Simulation summary

Al₃PSb₂ (Cm), tin replacing aluminum (Sn_Al) (next to 2 P and 2 Sb), substitution level 1/15 by PBEsol -> computed width of the largest electronic gap close to EF 0.430 eV, computed energy gap between occupied and unoccupied states 0.000 eV
HfSnSe₄ (P3̄m1) by vdW-DF -> computed width of the largest electronic gap close to EF 0.544 eV, computed energy gap between occupied and unoccupied states 0.544 eV
Zr₄CN₃ (P4/mmm), neutral missing nitrogen atom (v_N) (site 2 of 2), biaxial ε∥ = +2.4% on (001), 32 atoms/cell by PBE -> average DOS within approximately ±0.4 eV of the Fermi level 0.307 states/eV per atom
Ti₂GeSi₃ (C2), neutral silicon on the titanium site (Si_Ti) (next to 3 Ge and 7 Si), 36 atoms/cell by r2SCAN -> average DOS within approximately ±0.4 eV of the Fermi level 0.363 states/eV per atom
MnNbAs₂ (P3̄m1) by MACE-MPA-0 (machine-learned potential) -> enthalpy of formation -0.41 eV atom⁻¹
Ge₂SnN₄ (Pm) by PBEsol -> modulus of rigidity (Hill average) 45.58 GPa, VRH Young's modulus 121.0 GPa, highest phonon frequency at q = 0 for the cell used in the calculation 870.1 cm⁻¹
In5AlN6 (Cm), Hg substituting for In (site 4 of 5), 1 in 15 by PW91 (remark: doubtful: it includes the strain energy of another functional's geometry) -> ΔE_sub 2.29 eV
InGaBi₂(112̄0) slab (R3̄m), 6.4-Å-thick slab by PBE -> work function 3.97 eV
stishovite (silicon(IV) oxide), (1 1 0) face, 8.8-Å-thick slab by LDA -> E_surf 1.76 J/m2; vs measured: SiO2 (amorphous): mean surface energy 0.27 J/m² (surface enthalpy)
Cu2InAlO4 (P-3m1) by MACE-MPA-0 (machine-learned potential) -> lowest zone-center optical phonon frequency (negative if imaginary) 48.46 cm⁻¹
copper(1 1 0) slab (Fm3̄m), 6.2-Å-thick slab by WC -> average DOS within approximately ±0.2 eV of the Fermi level 0.273 states/eV per atom
SnGeS2Se2 (Pm), sheet, 2 layers by rev-vdW-DF2 (remark: doubtful) -> ionization potential (IP) 5.85 eV
WSe2, Bi substituting for W in a sheet, 1 in 12 by LDA -> lattice parameter along the a axis 3.334 Å, vertical distance between the top and bottom atoms 3.344 Å, average bond length at the dopant site (6 nearest neighbors) 2.776 Å, areal strain based on area per atom 4.969 %
TiSnS₄ (P2/m) by PBE+D3(BJ) -> enthalpy of formation -0.91 eV atom⁻¹
InGa₃AlSb₅ (Cm), silicon replacing antimony (Si_Sb) (next to 1 Ga and 3 In), substitution level 1/15 by PBE (remark: doubtful) -> ΔE_sub 0.71 eV
L12 Ni3Pt (Pm-3m), (111) surface, 4.2 Å film by revPBE -> net magnetic moment μ 0.66 Bohr magnetons per atom
nickel disilicide(1 1 1) slab (Fm3̄m), 15.7-Å-thick slab by AM05 -> average DOS within approximately ±0.2 eV of the Fermi level 0.333 states/eV per atom
Ga₅As₃Sb₂ (Cm), neutral missing arsenic atom (v_As) (site 3 of 3), 30-atom cell, chemical potentials of the pure elements by PBE+D3(BJ) (remark: doubtful: it includes the strain energy of another functional's geometry) -> defect formation enthalpy ΔHf 2.36 eV
alpha-trimagnesium dibismuthide, antimony replacing magnesium (Sb_Mg) (6-fold site), substitution level 1/18 by PET-MAD-S 1.6 (machine-learned potential) -> ΔE_sub 1.71 eV
BiSb₃O₄Br₄, lead replacing antimony (Pb_Sb) (site 2 of 2) in a sheet, substitution level 1/6 by LDA (remark: doubtful) -> work function 6.71 eV
hafnium(IV) oxide(1 0 0) slab (P4₂/nmc), 7.1-Å-thick slab by revPBE (remark: doubtful: it includes the strain energy of another functional's geometry) -> E_surf 0.85 J/m2
dimercury sulfate (P2/c) by r2SCAN+D3(BJ) -> average volume per atom 16.6 Å³ per atom; vs measured: volume 16.61 Å³/atom (diffraction)
wurtzite InSb (P63mc) by r2SCAN+D3(BJ) (remark: doubtful: it includes the strain energy of another functional's geometry) -> enthalpy of formation -0.20 eV atom⁻¹; vs measured: InSb (F-43m): formation enthalpy -30.5 kJ/mol, or -0.158 eV/atom (298.15 K)
CsRbMg2Br3I3 (P-6m2) by r2SCAN (remark: doubtful: it includes the strain energy of another functional's geometry) -> Cs₂Mg₂Br₃I₃–Rb₂Mg₂Br₃I₃ mixing energy (P6̄m2 endmembers as reference) 1.270 meV per atom
In₂Ga₆Se₅S₃ (P3m1), neutral indium on the sulfur site (In_S) (site 2 of 3), 48 atoms/cell by PBE+D3(BJ) -> total magnetic moment per cell 1.001 μB, maximum local spin moment 0.149 μB
Al₂PAs(112̄0) slab (P3m1), 15.7-Å-thick slab by PBEsol -> avg. NN distance rNN 2.375 Å, separation of the film's two opposite outermost atomic planes 14.42 Å, minimum distance between any two atoms 2.305 Å
La₂LiAg₃ (R3̄m) by PET-OMAD-S (machine-learned potential) -> modulus of rigidity (Hill average) 33.45 GPa, VRH Young's modulus 83.13 GPa, highest phonon frequency at q = 0 for the cell used in the calculation 318.8 cm⁻¹, Poisson's ratio (Voigt–Reuss–Hill average) 0.242, polycrystalline longitudinal sound velocity 3.589 km/s, isotropic aggregate VS 2.092 km/s
trinickel tetrasulfide (I4₁/amd) by PBEsol -> average DOS within approximately ±0.4 eV of the Fermi level 0.578 states/eV per atom
rock-salt potassium fluoride(0 0 1) slab, 21.3-Å-thick slab by PBEsol -> ionization potential (IP) 6.06 eV; vs measured: KF (Fm-3m): ionisation energy 10.44 eV (photoelectric threshold)
Cd₂STe (P3m1), neutral interstitial lithium atom (Liᵢ), -0.75% biaxial strain in the (0001) plane of the ordered structure, 36-atom supercell, referenced to the pure elements by PBEsol -> defect formation enthalpy ΔHf -0.38 eV
cadmium aluminum selenide (C2) by HSE06@PBE -> computed energy gap 2.98 eV; vs measured: CdAl2Se4 (I-4): band gap 3.07 eV (single crystal, 85 K, transmittance and reflectance)
M'-yttrium orthotantalate(0 1 0) slab (P2/c), 5.5-Å-thick slab by LDA (remark: doubtful: it includes the strain energy of another functional's geometry) -> E_surf 0.97 J/m2